{"compound": "TaTiSi2", "system": "(11-20) film, about 7 Å thick ({110} on the underlying cubic axes), with Ge for the outermost Si", "method": "PBEsol", "mean distance to the closest neighbouring atom [Å]": 2.497, "thickness excluding van der Waals radii [Å]": 6.065, "distance from a substituent to the closest unsubstituted atom of the slab [Å]": 2.601}
{"compound": "CrPS4", "space_group": "C2/m", "system": "sheet, 2 layers", "method": "LDA", "maximum local spin moment [μ_B]": 2.929}
{"compound": "TiAl7", "space_group": "Fm-3m", "system": "neutral Al vacancy (next to 12 Al), 32-atom cell, Al-rich", "method": "SevenNet-0 (machine-learned potential)", "E_form [eV]": 0.09}
{"compound": "CuTa", "system": "(101) surface slab, approximately 10 Å thick, {221} in cubic notation", "method": "MS-B86bl", "work function Φ [eV]": 4.42}
{"compound": "Pt2IBr2Cl3", "space_group": "Cc", "method": "r2SCAN", "E_f [eV/atom]": -0.51}
{"compound": "AlPt2ScCa", "space_group": "I-4m2, No. 119", "method": "PBEsol", "softest optical mode frequency at q = 0 (negative if unstable) [cm⁻¹]": 91.29}
{"compound": "Nb2WCo9", "space_group": "P4/mmm", "system": "neutral W-on-Co antisite (site 1 of 4), 48-atom cell", "method": "r2SCAN", "average outward displacement of the defect's nearest neighbors [Å]": 0.059, "largest displacement magnitude among host-lattice atoms [Å]": 0.083}
{"compound": "FeNi", "space_group": "I41/amd, No. 141", "method": "rev-vdW-DF2", "DOS within ~0.2 eV of EF [states/eV per atom]": 1.089, "average vF [10⁵ m/s]": 2.490, "spin polarization near the Fermi level [%]": -70.69, "maximum local spin moment [μ_B]": 2.601, "observed": "FeNi (alloy, Fm-3m): ordered moment 2.6 μB (for Fe, neutron diffuse scattering)"}
{"compound": "Pd4Lu3", "space_group": "R-3, No. 148", "method": "PBEsol", "DOS within ~0.4 eV of EF [states/eV per atom]": 0.469}
{"compound": "MgY2Rh", "space_group": "P4/mmm", "system": "neutral Rh vacancy, 32-atom cell", "method": "r2SCAN+SOC", "DOS within ~0.4 eV of EF [states/eV per atom]": 0.701}
{"compound": "AgCN4H4", "space_group": "P-1, No. 2", "system": "Cd_Ag defect, site fraction 1/4", "method": "DD-r2SCANH", "computed largest energy gap near the Fermi level [eV]": 2.141, "computed gap between the highest occupied and lowest unoccupied levels [eV]": 2.084, "M_tot per cell [μ_B]": 1, "maximum local spin moment [μ_B]": 0.177}
{"compound": "Nb2Pt", "system": "(101) film, about 12 Å thick, with Ta for the outermost Nb", "method": "PBEsol", "work function Φ [eV]": 4.56}